At the RPBE level, CsTa3O6(SeO3)2 (space group P-3m1) shows a calculated band gap of 2.62 eV.
According to an optimally tuned hybrid with spin-orbit coupling, argyrodite-type Ag7AsS6 (r2SCAN-optimized structure) has a calculated band gap of 1.59 eV.
At the r²SCAN0 level, Mg10Si3O14(OH)4 (space group Pnn2) shows a calculated band gap of 8.59 eV.
At the mTASK level, wurtzite-derived Zn2PN3 (r2SCAN-optimized structure) shows a calculated band gap of 3.75 eV. In experiments on Zn2PN3 (Cmc21), the optical gap is 3.7 eV (at an unstated temperature, by diffuse reflectance spectroscopy, on a powder).